ramsdellite MnO2 (Pnma, no. 62) / r2SCAN+U / average volume per atom: 10 Å3/atom [experiment: volume 9.85 Å³/atom (diffraction)]
NiCo2Ta3Te6 (nickel cobalt tantalum telluride) (P31m, no. 157) / r2SCAN+rVV10 / average volume per atom: 24 Å3/atom
Mn4CoSb4 (C2/m) / r2SCAN meta-GGA / average volume per atom: 20 Å3/atom
ScKSeS (R3m, no. 160) / r2SCAN+rVV10 / average volume per atom: 24 Å3/atom
FeNiSi4 (iron nickel silicide) (P4/mmm, no. 123) / r2SCAN meta-GGA / average volume per atom: 13 Å3/atom
CsIrGa4Sb2 (cesium iridium gallium antimonide) (P4/mmm, no. 123) / r2SCAN meta-GGA / average volume per atom: 26 Å3/atom
Ag37Bi2 (C2/m) / r2SCAN meta-GGA / average volume per atom: 18 Å3/atom
FeCo2Ni2Zn intermetallic (P4/mmm, no. 123) / r2SCAN meta-GGA / average volume per atom: 11 Å3/atom
Mg4CsSb2O6F7 (P312, no. 149) / r2SCAN meta-GGA / average volume per atom: 14 Å3/atom
HgGaO2 (mercury gallium oxide) (C2/m, no. 12) / r2SCANh / average volume per atom: 13 Å3/atom
Li2NaKGe12P12 (Pm, no. 6) / r2SCAN+rVV10 / average volume per atom: 22 Å3/atom
chalcopyrite CuAlS2 (I-42d) / HSE06 hybrid DFT / average volume per atom: 19 Å3/atom [experiment: volume 18.38 Å³/atom (diffraction)]